Simulation summary

BaSr2Pd (space group Cmcm), Ca on the Sr site (Ca(Sr)), substituted fraction x = 1/12 | PET-OMat-S (machine-learned potential) | substitution energy -0.03 eV
La2Pt3Ga4Al (space group P-4m2), Ba on the La site (Ba(La)), substituted fraction x = 1/8 | optPBE-vdW | electronic DOS in a window of about ±0.4 eV centered on the Fermi energy 0.572 states/eV per atom
NiV2F12 (space group P-1), sheet, 1-layer | r²SCAN | largest on-site spin moment 1.755 μ_B
I (space group P2/c), neutral Cu interstitial, 32-atom cell, from the pure elements | rVV10 | ΔEf 0.49 eV
DyTl3 (space group Pm-3m), Cd substituting for Tl, 1 in 24 | GGA-PBEsol | unit-cell edge length a 4.683 Å | mean dopant-site bond length (CN = 12) 3.283 Å | lattice volume change on a per-atom basis -0.595 %
ErCuAl (space group P-62m) | GGA-PBEsol | electronic DOS in a window of about ±0.2 eV centered on the Fermi energy 2.477 states/eV per atom | DOS spin polarization near EF -76.49 % | largest on-site spin moment 2.563 μ_B [lab value: ordered moment = 6.7 μB (for Er, neutron diffraction)]
MgIr2Sn2 (11-20) surface (space group P-3m1), 8.9 Å slab | HSE | vacuum work function 4.36 eV
Bi2STeI2 (space group Pm), sheet, 1-layer | TASK (remark: doubtful) | CBM depth below vacuum 4.11 eV
HfTaTeSSe2 (space group C2/m) | HSE06+D3(BJ) | electronic DOS in a window of about ±0.4 eV centered on the Fermi energy 0.282 states/eV per atom
MgCd3Zn2O6 (space group R3), Al substituting for Mg, 1 in 4 | MACE-MPA-0 (machine-learned potential) | substitution energy -1.28 eV
Al8N4P2SbAs (space group Pm) | MACE-MPA-0 (machine-learned potential) | volume per atom 16.0 Å³ per atom
Pb3Cd5S6Te2 (space group Cm), As on the S site (As(S)) (site 2 of 6), substituted fraction x = 1/12 | r²SCAN | unit-cell edge length a 29.51 Å | unit-cell edge length b 4.320 Å | c lattice constant 7.281 Å | mean dopant-site bond length (CN = 4) 2.638 Å | lattice volume change on a per-atom basis 0.100 %
KGeTe3 (001) surface (space group P-1), 13.0 Å slab | HSE | mean distance to the closest neighbouring atom 2.822 Å | z_max − z_min of the slab's atomic positions 11.25 Å | shortest interatomic distance 2.551 Å
Zr3TaNb2N6 (space group P3m1), Sb on the Nb site (Sb(Nb)) (site 2 of 2), substituted fraction x = 1/8 | HSE | electronic DOS in a window of about ±0.4 eV centered on the Fermi energy 0.259 states/eV per atom
V2MnPd6 (space group C2/m), (001) surface, 7.7 Å film | r²SCAN | mean distance to the closest neighbouring atom 2.591 Å | z_max − z_min of the slab's atomic positions 6.819 Å | shortest interatomic distance 2.571 Å
La2AgSi3 (space group P-6m2) | r²SCAN | formation energy per atom -0.66 eV atom⁻¹